Computed values

ordered Sn$_{0.25}$Ge$_{0.75}$Te in No. 166 was studied in SevenNet-0 (machine-learned potential), where its G$_{Hill}$ equals 30.71 GPa, its Hill Young's modulus E$_{H}$ equals 76.73 GPa, its elastic tensor component C$_{11}$ equals 89.03 GPa, its elastic tensor component C$_{12}$ equals 21.67 GPa, its elastic tensor component C$_{13}$ equals 40.71 GPa and its elastic tensor component C$_{33}$ equals 75.04 GPa. As measured, Sn0.25Ge0.75Te (alloy, R3m) has a shear modulus of 16.5 GPa (resonant ultrasound spectroscopy at room temperature) and a Young's modulus of 42.9 GPa (resonant ultrasound spectroscopy at room temperature).

La$_{2}$Pt in No. 62 was studied in BLYP, where its calculated VBM–CBM gap equals 0.00 eV.

Within r2SCAN+rVV10, In2ZrSe3 in P21/m (-2.4% biaxial strain in the (010) plane) is found to have a calculated VBM–CBM gap of 0.00 eV.

Within r2SCAN, GaB$_{2}$As$_{3}$ in No. 186 (-1% (0001) biaxial strain) is found to have an out-of-plane strain normal to (0001) of 0.228 %.

TiS$_{2}$ (titanium disulfide) in No. 194 was studied in LDA, where its N(E) within ~0.2 eV of E$_{F}$ equals 0.387 states/eV per atom.

Within PET-MAD-S 1.6 (machine-learned potential), Zn$_{3}$Hg$_{2}$S$_{4}$Te in No. 44 (+0.8% (001) biaxial strain) is found to have an E(ε) − E(0) of 0.615 meV/atom and a ⟨σ$_{∥}$⟩ (tension positive) of 0.497 GPa.

Within r2SCAN, Ti3Co2Si3 in Cmcm (+1.2% uniaxial strain along [010]) is found to have a N(E) within ~0.4 eV of E$_{F}$ of 0.734 states/eV per atom, an E(ε) − E(0) of 1.113 meV/atom and an applied uniaxial stress (σ > 0 for tension) of 2.530 GPa.

Within rev-vdW-DF2, AgH$_{4}$WNS$_{4}$ in No. 82 is found to have a median optical transition energy of 4.444 eV.

Within HSE06, BeZnSeTe in No. 119 is found to have a crystallographic density D$_{x}$ of 5.130 g/cc, a mean nearest-neighbour distance of 2.378 angstrom, a unit-cell parameter a of 7.971 angstrom and a c-axis lattice parameter of 11.45 angstrom.

Within HSE06, C$_{6}$H$_{6}$Cl$_{6}$FeO$_{9}$Ru$_{2}$ in No. 2 (at 0.5 GPa) is found to have a calculated VBM–CBM gap of 3.19 eV.

Within LDA, Rb$_{2}$O (rubidium oxide) in No. 225 (at the lattice parameters of K$_{2}$O) is found to have a Poisson's ratio (Voigt–Reuss–Hill average) of 0.368, a polycrystalline longitudinal elastic wave velocity v$_{l}$ of 4.424 km s⁻¹, an aggregate shear-wave velocity V$_{S}$ of 2.020 km s⁻¹ and a θ$_{D}$ from elastic constants of 250.7 K.

ZrVSb in No. 139 was studied in LDA, where its formation energy equals -0.49 eV per atom.

Within TM, TaCrAl$_{6}$ in No. 123 is found to have a total magnetic moment per atom of 0.16 μB per atom.

Ba3ScCa2O9 in P-3m1 was studied in r2SCAN, where its formation energy equals -2.35 eV per atom.

PdAg in No. 59 was studied in rev-vdW-DF2, where its θ$_{D}$ from elastic constants equals 274.3 K.

Y$_{3}$RuSn$_{3}$Ge$_{2}$ in No. 189 (-0.75% strain applied along the [1$\bar{1}$00] axis) was studied in r2SCAN, where its N(E) within ~0.2 eV of E$_{F}$ equals 0.508 states/eV per atom, its E(ε) − E(0) equals -0.696 meV/atom and its applied uniaxial stress (σ > 0 for tension) equals 0.874 GPa.

ZrTaSnS$_{6}$ in No. 8 (+1% (001) biaxial strain) was studied in HSE06+D3(BJ), where its calculated VBM–CBM gap equals 0.00 eV.

Nb$_{5}$MnRh$_{4}$ in No. 123 was studied in r2SCAN, where its crystallographic density D$_{x}$ equals 10.04 g/cc, its mean nearest-neighbour distance equals 2.727 angstrom, its unit-cell parameter a equals 2.900 angstrom, its c-axis lattice parameter equals 18.32 angstrom and its average distance from the Nb site to its 14 nearest neighbors equals 2.924 angstrom.

anti-ThCr2Si2-type Gd$_{2}$BiO$_{2}$ (sheared by +1.5% between the [100] and [001] axes) was studied in PET-OMat-S (machine-learned potential), where its E(ε) − E(0) equals 0.359 meV/atom and its shear component of the stress tensor equals 0.361 GPa.

InSnTe in R-3m was studied in revPBE0 (remark: doubtful), where its calculated VBM–CBM gap equals 0.68 eV.

Fe$_{7}$Co in No. 47 was studied in HSE06 (remark: doubtful: it includes the strain energy of another functional's geometry), where its formation energy equals -0.02 eV per atom.

Within r2SCAN, Ti$_{4}$MoIr$_{3}$ in No. 139 (remark: without LO-TO splitting) is found to have a highest Γ-point phonon frequency of 350 1/cm.

Fe$_{4}$Pt$_{3}$Ni in No. 47 was studied in PBEsol, where its formation energy equals -0.17 eV per atom.

Within r2SCAN+D3(BJ), AgI$_{4}$ in No. 12 is found to have a crystallographic density D$_{x}$ of 4.925 g/cc, a mean nearest-neighbour distance of 2.821 angstrom, a unit-cell parameter a of 7.828 angstrom, a lattice parameter b of 15.40 angstrom, a c-axis lattice parameter of 7.059 angstrom and a ∠(a, c) of the conventional cell of 102.8 deg.